MoSe2, sheet, two layers, parallel, Se over a hollow by rev-vdW-DF2 (remark: doubtful) -> IP 5.31 eV
PtSSe, sheet, two layers, parallel, Se over Se by hybrid DFT (HSE06) -> calculated Eg^dir 1.461 eV
PtO2, sheet, two layers, turned 180°, O over a deeper O by MS2 -> electron affinity 5.42 eV
SiGe (space group Pmma), 2 + 2 superlattice by Tersoff (force field) -> cell volume per atom 21.3 A^3/atom
Co1 Ta2 W1 (space group Fm-3m) by DFT (PBE) -> formation energy from the elements -0.07 eV/atom
ordered RhSi0.5Ge0.5 (space group Pmc21), 3/3 superlattice by DFT (r2SCAN) -> density ρ 8.835 g/cm^3, mean NN distance 2.417 Å, lattice constant a 9.737 Å, cell parameter along the b axis 6.358 Å, c 5.584 Å, mean bond length at the Ge site for 8-fold coordination 2.610 Å
Mo2 Nb1 S8 Ta1 (space group Pm), 1/1 superlattice by GFN1-xTB (tight binding) -> bulk modulus B0 57 GPa
FeCoNi (space group Pmc21), 2 + 2 superlattice by DFT (PBE) -> formation energy from the elements 0.03 eV/atom
Pt1 S1 Se1 Sn1 Te2 (space group P3m1), 1/1 superlattice by PBE+D3(BJ) -> cell volume per atom 23.6 A^3/atom
WSeS (tungsten sulfide selenide) (space group P-6m2), 2/2 superlattice by optB88-vdW -> Voigt–Reuss–Hill shear modulus 36.00 GPa, Hill Young's modulus EH 88.18 GPa, polycrystalline Poisson's ratio ν (Hill average) 0.225
Hf1 S1 Se1 (space group P3m1), 1/1 superlattice by PBE+D3(BJ) -> cell volume per atom 22.9 A^3/atom
C1 Hf1 N1 Zr1 (space group Pm), 2/2 superlattice by r2SCAN+rVV10 -> mean density of states in a window of roughly ±0.4 eV centred on EF 0.234 states/eV per atom
ordered In0.5Ga0.5Te, sheet, double layer, 180° relative rotation, Te facing a hollow of the other layer by PBEsol+D3 (remark: doubtful) -> IP 4.92 eV
Mo1 S2 Se2 Ta1 (space group P3m1), 4/4 superlattice by rev-vdW-DF2 (remark: doubtful: it includes the strain energy of another functional's geometry) -> formation energy from the elements -0.92 eV/atom
S1 Se1 Zr1, sheet, 180°-twisted bilayer, S-on-S stacking by PBE+D3(BJ) -> calculated Eg^dir 1.205 eV
rutile HfO2 (space group P42/mnm) by DFT (PBEsol) -> cell volume per atom 12.3 A^3/atom [experimental value: HfO2 (P21/c): volume 11.53 Å³/atom (diffraction)]
YTaO4 (yttrium orthotantalate) (space group I-4m2) by optB88-vdW (remark: doubtful: it includes the strain energy of another functional's geometry) -> formation energy from the elements -3.50 eV/atom [experimental value: YTaO4 (M' monoclinic, P2/c): formation enthalpy -2067 kJ/mol (powder, 298 K, oxide melt solution calorimetry with literature oxide enthalpies)]
WZ aluminium arsenide by DFT (PBE) -> cell volume per atom 23.5 A^3/atom [experimental value: AlAs (F-43m): volume 22.67 Å³/atom (diffraction)]
Fe1 P1 Ru1 Si1 (space group Pm), 1/1 superlattice by DFT (PBE) -> total magnetic moment per atom 0.10 μB per atom
GaSe (gallium(II) selenide), sheet, double layer, 180° relative rotation, Se facing a hollow of the other layer by DFT (LDA) -> electron affinity 4.14 eV
In3GaSe2S2 (space group P3m1) by r2SCAN+D3(BJ) -> lattice constant a 3.873 Å, c 16.47 Å, density ρ 4.938 g/cm^3, mean NN distance 2.537 Å, mean bond length at the Se site for 3-fold coordination 2.551 Å
C1 N1 Nb1 Ta1 (space group Pmm2), 2/2 superlattice by DFT (PBE) -> density ρ 11.07 g/cm^3, mean NN distance 2.243 Å, lattice constant a 2.875 Å, cell parameter along the b axis 3.009 Å, c 10.39 Å, mean bond length at the Nb site for 6-fold coordination 2.258 Å
MoS2, sheet, two layers, turned 180°, S over S by DFT (LDA) -> electron affinity 4.36 eV
Cd3 Se2 Te2 Zn1 (space group Pm) by PET-OMAD-S+D3(BJ) (machine-learned potential) -> Voigt–Reuss–Hill shear modulus 14.99 GPa, Hill Young's modulus EH 41.03 GPa, highest Γ-point phonon frequency of the simulation cell 217.5 cm⁻¹